First-principles data

Crystal, Space group, System, Method, Remark, Result, expt.
La₄Al₃FeO₁₂, "Im-3m, No. 229", under biaxial strain of -1.2% in the (001) plane, DFT-PBE, -, magnetic moment 0.05 μB per atom, -
TaNbC2, P-6, -, SevenNet-0 (machine-learned potential), -, stiffness matrix element C44 95.24 GPa, -
fluorite-type cobalt disilicide, "Fm-3m, No. 225", strained +1.5% in shear between [001] and [110], GFN1-xTB (tight binding), -, minimum optical phonon frequency ω_min at the Γ point (imaginary modes negative) 304.4 cm-1, -
HfSnS₂Se₂, "Cm, No. 8", -, DFT-PBEsol, -, shortest S–neighbor distance in the first coordination shell 2.487 Å; first-shell S bond distance (max.) 2.700 Å, -
cubic SRO, -, -, DFT-PBEsol, -, magnetic moment 0.29 μB per atom, "SrRuO3 (Pnma): net moment 0.324 μB/atom (roughly, extrapolated to 0 K, by SQUID magnetometry, on a single crystal)"
cubic barium fluoride, -, -, DFT-PBE, doubtful; without LO-TO splitting, ω_max(Γ) 211 cm-1, "highest zone-centre phonon 240.9 cm⁻¹ (fluorite, single crystal, 300 K, Raman spectroscopy)"
aluminum (Al), "Fm-3m, No. 225", -, DFT-PBEsol, -, atomic volume 16.2 A^3/atom, volume 16.41 Å³/atom (diffraction)
NiIn₂SnO₆, "P-6m2, No. 187", -, DFT-PBEsol, -, unit-cell parameter a 3.504 Å; length of lattice vector c 11.60 Å; mass density 6.770 g/cm3; mean NN distance 2.001 Å; shortest In–neighbor distance in the first coordination shell 2.155 Å; first-shell In bond distance (max.) 2.582 Å, -